Simulation summary

Ba2F7La [Immm]; PBE0; calculated least direct gap 9.16 eV; density 5.43 g/cm³; energy above competing phases 32 meV/atom
NiO6W2 [P21/c]; r2SCAN meta-GGA; calculated least direct gap 1.07 eV
Mg2N4SiZn2 [Pbca], without spin polarization; r2SCAN meta-GGA; calculated least direct gap 1.31 eV
Li2Sc3Cr3O6(CO3)4 [P-1]; HSE06 hybrid DFT; calculated least direct gap 4.54 eV; density 3.40 g/cm³; energy above competing phases 27 meV/atom
AsCo2O5 [C2/c]; HSE06 hybrid DFT; calculated least direct gap 2.37 eV
monoclinic AgO; HSE06 hybrid DFT; calculated least direct gap 1.09 eV
BeH7KOs [P4122]; r2SCAN meta-GGA; calculated least direct gap 4.66 eV
O5V2Zr [P21/c]; HSE06 hybrid DFT; calculated least direct gap 2.34 eV; density 5.30 g/cm³
Ba2LaTaO6 [Fm-3m]; HSE06 hybrid DFT; calculated least direct gap 4.97 eV
Cr3O8 [P42/mcm]; r2SCAN+U; calculated least direct gap 1.32 eV
F8H2Mo [P1]; HSE06 hybrid DFT; calculated least direct gap 5.40 eV
B4Be4H21Li [I4]; r2SCAN meta-GGA; calculated least direct gap 5.71 eV
Mg5SiSb2 [I-4m2]; HSE06 hybrid DFT; calculated least direct gap 1.34 eV
GeNaS4Sc [C2/m]; HSE06 hybrid DFT; calculated least direct gap 2.87 eV
NbVO4F2 [P21/c]; r2SCAN+rVV10; calculated least direct gap 2.27 eV
CuGaO2 [Pna21]; HSE06 hybrid DFT; calculated least direct gap 1.74 eV; calculated band gap with spin-orbit coupling 1.53 eV; vs expt.: optical gap 1.47 eV (at an unstated temperature, by diffuse reflectance, on a powder), band gap 1.47 eV (powder, diffuse reflectance absorption edge)
Se4Te2 [C2/m]; HSE06 hybrid DFT; calculated least direct gap 1.27 eV
GeO2 [I-42d]; r2SCAN meta-GGA; calculated least direct gap 4.81 eV; vs expt.: GeO2 (rutile, P42/mnm): band gap 4.68 eV
FeBr2 [Pnma]; r2SCAN+U+rVV10; calculated least direct gap 3.14 eV
As2CdSn [Pna21]; r2SCAN+rVV10; calculated least direct gap 0.07 eV; vs expt.: As2CdSn (I-42d): band gap 0.26 eV
Ca4HfSi4O14·5H2O [P1]; HSE06 hybrid DFT; calculated least direct gap 6.22 eV
O2Zr [C2/c]; HSE06 hybrid DFT; calculated least direct gap 5.77 eV; calculated band gap with spin-orbit coupling 5.77 eV; vs expt.: O2Zr (monoclinic, P21/c): smallest direct gap 5.3 eV (electron energy loss spectroscopy); O2Zr (phase not stated): band gap 5.7 eV (approximate)
Mg2Sb2O7 [P-1]; HSE06 hybrid DFT; calculated least direct gap 3.23 eV
BaSrCa2Si2 [Pmn21]; SCAN; calculated least direct gap 0.53 eV